η-MgZn2: theory against experiment

Lattice constant c. Calculations give 8.366 Å with r2SCAN meta-GGA, 8.446 Å with DFT (PBE) and 8.316 Å with DFT (PBEsol). In the lab it is 8.5 Å (hexagonal Laves (MgZn2 type), coherent rod precipitates in Mg alloy), 8.567 Å (MgZn2 type (C14)), 8.566 Å (C14, 298 K) and 8.6 Å (β'2, hexagonal, precipitate in Mg alloy).

Shear modulus. Calculations give 37 GPa with DFT (PBEsol), 44 GPa with r²SCAN+rVV10 and 42 GPa with r2SCAN meta-GGA. Experiment gives 32.6 GPa (single crystal, Hill average of measured single-crystal elastic constants).

C33. Calculations give 155 GPa with r2SCAN meta-GGA. Measurements give 126.4 GPa (single crystal, single-crystal measurement).